Simulation summary

Calculations on Mn2FeGe [F-43m] with GGA-PBEsol (remark: doubtful) yield a density ρ of 8.860 g/cm3, an average nearest-neighbor distance of 2.439 Å, a unit-cell parameter a of 5.633 Å and a ⟨d⟩ from the Ge site to its 8 NNs of 2.439 Å.
Calculations on manganese tetrathiomolybdate (MnMoS₄) [No. 10] with r²SCAN+rVV10 yield a density ρ of 4.053 g/cm3, an average nearest-neighbor distance of 2.376 Å, an average distance d_avg from Mn to the 6 nearest atoms of 2.364 Å and an average distance d_avg from Mo to the 6 nearest atoms of 2.427 Å.
Calculations on Br1 Cs2 I5 Pb2 [No. 38] with r²SCAN yield a density ρ of 4.857 g/cm3, an average nearest-neighbor distance of 3.276 Å, a unit-cell parameter a of 6.415 Å, a b-axis length of 11.96 Å, a c-axis lattice parameter of 12.43 Å and an average distance d_avg from I to the 2 nearest atoms of 3.209 Å.
With GGA-PBEsol, we obtain for CuSn2 [Fm-3m] a density ρ of 7.662 g/cm3, an average nearest-neighbor distance of 2.767 Å, a unit-cell parameter a of 6.390 Å and a ⟨d⟩ from the Cu site to its 8 NNs of 2.767 Å.
Calculations on Ga2Al2PBi3 [P3m1] with r²SCAN yield a density ρ of 6.125 g/cm3, an average nearest-neighbor distance of 2.600 Å, a unit-cell parameter a of 4.322 Å, a c-axis lattice parameter of 14.27 Å and a ⟨d⟩ from the Bi site to its 4 NNs of 2.706 Å.
With r²SCAN, we obtain for Ge1 Ir2 Zn1 [No. 225] a density ρ of 15.73 g/cm3, an average nearest-neighbor distance of 2.616 Å, a unit-cell parameter a of 6.042 Å and a ⟨d⟩ from the Ir site to its 8 NNs of 2.616 Å.
Calculations on Cs1 H6 In1 Ru1 [No. 149] with GGA-PBEsol yield a density ρ of 4.601 g/cm3, an average nearest-neighbor distance of 1.852 Å, a unit-cell parameter a of 4.708 Å, a c-axis lattice parameter of 6.673 Å and a ⟨d⟩ from the Cs site to its 6 NNs of 2.751 Å.
Calculations on ZnIn2GeN4 [I-42m] with r²SCAN yield a density ρ of 6.549 g/cm3, an average nearest-neighbor distance of 1.972 Å, a unit-cell parameter a of 4.779 Å, a c-axis lattice parameter of 9.406 Å and a ⟨d⟩ from the In site to its 4 NNs of 2.143 Å.
Calculations on B20 manganese monosilicide (+1.5% biaxial strain in the (001) plane) with r²SCAN yield a density ρ of 5.706 g/cm3, an average nearest-neighbor distance of 2.333 Å, a min. Si–1NN distance of 2.333 Å, a longest Si bond length in the first coordination shell of 2.857 Å and an out-of-plane strain ε⊥ for the (001) orientation of -0.820 %. Experiment gives unstrained MnSi (cubic, P213) a density of 5.9 g/cm³.
With r²SCAN+rVV10, we obtain for Mo2 Te6 Ti1 [No. 148] a density ρ of 7.061 g/cm3, an average nearest-neighbor distance of 2.733 Å, a unit-cell parameter a of 6.227 Å, a c-axis lattice parameter of 21.12 Å and a ⟨d⟩ from the Mo site to its 6 NNs of 2.745 Å.
With r²SCAN, we obtain for Cd3 Hg1 S3 Te1 [No. 160] a density ρ of 5.699 g/cm3, an average nearest-neighbor distance of 2.582 Å, a unit-cell parameter a of 4.276 Å, a c-axis lattice parameter of 42.05 Å and a ⟨d⟩ from the Cd site to its 4 NNs of 2.599 Å.
With r²SCAN+D3(BJ), we obtain for S1 Se3 Zr2 [No. 6] a density ρ of 5.021 g/cm3, an average nearest-neighbor distance of 2.623 Å, a unit-cell parameter a of 6.112 Å, a b-axis length of 3.756 Å, a c-axis lattice parameter of 6.503 Å and a conventional unit cell angle β of 90.13 °.
Calculations on As1 Mo1 N1 [No. 12] with r²SCAN yield a density ρ of 7.376 g/cm3, an average nearest-neighbor distance of 2.242 Å, a unit-cell parameter a of 9.276 Å, a b-axis length of 3.203 Å, a c-axis lattice parameter of 6.740 Å and a conventional unit cell angle β of 123.8 °.
Calculations on V3Nb3Pt2 [Pmm2] with r²SCAN yield a density ρ of 10.94 g/cm3, an average nearest-neighbor distance of 2.547 Å, a unit-cell parameter a of 4.973 Å, a b-axis length of 5.037 Å, a c-axis lattice parameter of 4.980 Å and a ⟨d⟩ from the V site to its 14 NNs of 2.900 Å.
With r²SCAN, we obtain for Mg1 Sc1 Y2 [No. 99] a density ρ of 3.597 g/cm3, an average nearest-neighbor distance of 3.231 Å, a unit-cell parameter a of 3.614 Å, a c-axis lattice parameter of 8.733 Å and a ⟨d⟩ from the Mg site to its 12 NNs of 3.340 Å.
With r²SCAN, we obtain for Ga1 P3 [No. 166] a density ρ of 3.786 g/cm3, an average nearest-neighbor distance of 2.259 Å, a unit-cell parameter a of 7.134 Å, a c-axis lattice parameter of 9.711 Å and a ⟨d⟩ from the Ga site to its 6 NNs of 2.672 Å.
Calculations on Ag4 Al1 In3 Sc4 [No. 44] with r²SCAN yield a density ρ of 6.683 g/cm3, an average nearest-neighbor distance of 2.805 Å, a unit-cell parameter a of 4.669 Å, a b-axis length of 12.91 Å, a c-axis lattice parameter of 8.104 Å and an average distance d_avg from In to the 3 nearest atoms of 2.721 Å.
Calculations on Ag1 F6 K1 Pt1 [No. 149] with r²SCAN yield a density ρ of 4.773 g/cm3, an average nearest-neighbor distance of 2.082 Å, a unit-cell parameter a of 5.994 Å, a c-axis lattice parameter of 5.100 Å and a ⟨d⟩ from the K site to its 6 NNs of 2.668 Å.
Calculations on Bi4O4TeSe [Cmmm] with GGA-PBEsol yield a density ρ of 9.615 g/cm3, an average nearest-neighbor distance of 2.527 Å, a unit-cell parameter a of 5.550 Å, a b-axis length of 12.40 Å, a c-axis lattice parameter of 5.551 Å and an average distance d_avg from Se to the 20 nearest atoms of 3.587 Å.
With r²SCAN, we obtain for Hf1 Ni6 Ti1 [No. 187] a density ρ of 9.999 g/cm3, an average nearest-neighbor distance of 2.486 Å, a unit-cell parameter a of 5.148 Å, a c-axis lattice parameter of 4.187 Å and a ⟨d⟩ from the Ti site to its 12 NNs of 2.585 Å.
With r²SCAN, we obtain for C2 Ge1 Si5 [No. 156] a density ρ of 3.286 g/cm3, an average nearest-neighbor distance of 2.056 Å, a unit-cell parameter a of 3.437 Å, a c-axis lattice parameter of 11.71 Å and a ⟨d⟩ from the C site to its 4 NNs of 2.023 Å.
Calculations on quaternary Heusler CrFeCoGa [F-43m] with r²SCAN (remark: doubtful: the cells may be in different spin or electronic states, so their differences needn't come from the stated change) yield a density ρ of 7.775 g/cm3, an average nearest-neighbor distance of 2.541 Å, a unit-cell parameter a of 5.868 Å and a ⟨d⟩ from the Ga site to its 8 NNs of 2.541 Å. In the lab, it shows a = 5.79 Å (polycrystal, 295 K, X-ray diffraction).
Calculations on Cu1 Si2 Ti1 [No. 129] with r²SCAN yield a density ρ of 5.122 g/cm3, an average nearest-neighbor distance of 2.484 Å, a unit-cell parameter a of 3.571 Å, a c-axis lattice parameter of 8.522 Å and a ⟨d⟩ from the Ti site to its 12 NNs of 2.727 Å.
Calculations on Ag3 Rh4 Ti1 [No. 123] with r²SCAN yield a density ρ of 10.72 g/cm3, an average nearest-neighbor distance of 2.717 Å, a unit-cell parameter a of 3.934 Å, a c-axis lattice parameter of 7.833 Å and a ⟨d⟩ from the Ag site to its 8 NNs of 2.779 Å.
With r²SCAN, we obtain for Mg1 Sn2 [No. 155] a density ρ of 5.808 g/cm3, an average nearest-neighbor distance of 3.222 Å, a unit-cell parameter a of 5.724 Å, a c-axis lattice parameter of 15.82 Å and a ⟨d⟩ from the Sn site to its 12 NNs of 3.282 Å.
With GGA-PBEsol, we obtain for Co1 Fe3 Mn2 [No. 123] (remark: doubtful) a density ρ of 9.001 g/cm3, an average nearest-neighbor distance of 2.437 Å, a unit-cell parameter a of 2.438 Å, a c-axis lattice parameter of 10.44 Å and a ⟨d⟩ from the Mn site to its 12 NNs of 2.445 Å.
Calculations on A15 Ta₃Au [No. 223] (+0.5% biaxial strain in the (001) plane) with r²SCAN yield a density ρ of 17.25 g/cm3, an average nearest-neighbor distance of 2.684 Å, a min. Au–1NN distance of 2.910 Å, a longest Au bond length in the first coordination shell of 2.926 Å and an out-of-plane strain ε⊥ for the (001) orientation of -0.284 %.
Calculations on Ba1 Ga1 Sc1 [No. 129] with r²SCAN yield a density ρ of 4.514 g/cm3, an average nearest-neighbor distance of 3.033 Å, a unit-cell parameter a of 4.952 Å, a c-axis lattice parameter of 7.560 Å and a ⟨d⟩ from the Ga site to its 4 NNs of 2.834 Å.
Calculations on In2B3As2Sb3 [R3m] with r²SCAN yield a density ρ of 5.881 g/cm3, an average nearest-neighbor distance of 2.347 Å, a unit-cell parameter a of 3.612 Å, a c-axis lattice parameter of 58.25 Å and a ⟨d⟩ from the B site to its 4 NNs of 2.214 Å.
With r²SCAN, we obtain for Ag3 Al4 Cu1 Ta4 [No. 10] a density ρ of 10.69 g/cm3, an average nearest-neighbor distance of 2.649 Å, a unit-cell parameter a of 5.119 Å, a b-axis length of 5.188 Å, a c-axis lattice parameter of 7.130 Å and a conventional unit cell angle β of 90.58 °.
Calculations on Mo4 Ta1 W3 [No. 47] with r²SCAN yield a density ρ of 14.50 g/cm3, an average nearest-neighbor distance of 2.733 Å, a unit-cell parameter a of 3.181 Å, a b-axis length of 4.482 Å, a c-axis lattice parameter of 8.969 Å and a ⟨d⟩ from the W site to its 8 NNs of 2.743 Å.
Calculations on NaTlZnS2 [C2/m] with r²SCAN yield a density ρ of 4.863 g/cm3, an average nearest-neighbor distance of 2.562 Å, a unit-cell parameter a of 17.18 Å, a b-axis length of 3.985 Å, a c-axis lattice parameter of 7.907 Å and a conventional unit cell angle β of 115.8 °.